First-principles data

Ti3VSi4 [Pm] (at 20 GPa) was studied in PBE, where its mean atomic volume equals 13.1 Å3/atom.

Within SevenNet-l3i5 (machine-learned potential), lanthanum lutetium oxide [Pnma] (-3% uniaxial strain along [010]) is found to have a mean atomic volume of 14.5 Å3/atom.

niobium [Im-3m] was studied in PBEsol, where its mean atomic volume equals 17.7 Å3/atom. In experiments on Nb (Im-3m), the volume is 18.56 Å³/atom (diffraction).

Within PBEsol, ordered CdS0.5Se0.25Te0.25 [Cm] (-3% biaxial strain in the (001) plane) is found to have a mean atomic volume of 26.9 Å3/atom.